First-principles data

tetragonal barium metatitanate, +2.4% [110] uniaxial strain
functional: SevenNet-l3i5 (machine-learned potential)
volume per atom: 13.5 Å³ per atom
measured: unstrained BaTiO3 (P4mm): volume 12.86 Å³/atom (diffraction)